First-principles data

Crystal; Symmetry; System; Functional; Remark; Result; experimental value
Ga2InMg9; P4/mmm; silicon incorporated on the gallium sublattice (Si_Ga), substitution level 1/8; DFT-LDA; -; density of states N(E) averaged over approximately EF ± 0.4 eV 0.365 states/eV per atom; -
PdMnNb2; P4/mmm; (110) facet, 4.1 Å thick layer; r2SCAN meta-GGA; -; workfunction 4.34 eV; -
Sr2SiO4; Fddd; -; HSE06+BSE; -; real part of the complex refractive index at 589 nm with excitonic effects 1.804; Sr2SiO4 (P21/c): refractive index 1.7275 (at 589 nm, least principal value, immersion)
Ta2TiSi2Ge4; C2; -; PET-MAD-S 1.6 (machine-learned potential); -; ΔEf -0.33 eV atom⁻¹; -
Na2TlFeO4; P2/m; Hf substituting for Tl, 1 in 4; r2SCAN0; doubtful: the run may have ended in a false, metastable or unconverged electronic or spin state; "calculated maximum gap around the Fermi energy 3.073 eV; calculated HOMO-LUMO gap 0.000 eV; net spin magnetic moment per cell 0.000 μ_B; maximum spin magnetic moment on a single atom 4.177 μ_B"; -
dolerophanite (Cu2SO5); -; bismuth incorporated on the copper sublattice (Bi_Cu) (4-fold site), with 25% bismuth; GGA-PBEsol; doubtful: the moment doesn't fit the electron count, so bands are partly filled on this k-mesh; "density of states N(E) averaged over approximately EF ± 0.4 eV 0.303 states/eV per atom; DOS spin polarization near EF -39.03 %; net spin magnetic moment per cell 1.86 μ_B; maximum spin magnetic moment on a single atom 0.511 μ_B"; -
orthorhombic inverse perovskite Sr3SiO; -; (100) facet, 3.5 Å thick layer; SevenNet-l3i5+D3(BJ) (machine-learned potential); -; E_surf 0.69 J m⁻²; -
La2Si2O7; P43212; -; SevenNet-0 (machine-learned potential); -; atomic volume 14.2 Å^3/atom; La2Si2O7 (P-1): volume 13.17 Å³/atom (diffraction)
AuCo2Hf2; P4/mbm; -; r2SCAN+rVV10; doubtful: it includes the strain energy of another functional's geometry; ΔEf -0.35 eV atom⁻¹; -
Mg2ZnO3; P4/nmm; (100) surface, 9.0 Å film; HSE06 hybrid DFT; -; electron affinity χ 2.90 eV; -
Cu6Au5Pt; Immm; neutral copper monovacancy (V_Cu) (next to 7 Au, 4 Cu and 1 Pt), 36-atom cell, chemical potentials of the pure elements; HSE06 hybrid DFT; doubtful: it includes the strain energy of another functional's geometry; E_f 0.77 eV; -
LaCoZn; P31m; neutral Ar interstitial, 27-atom cell; HSE06 hybrid DFT; -; density of states N(E) averaged over approximately EF ± 0.4 eV 0.485 states/eV per atom; -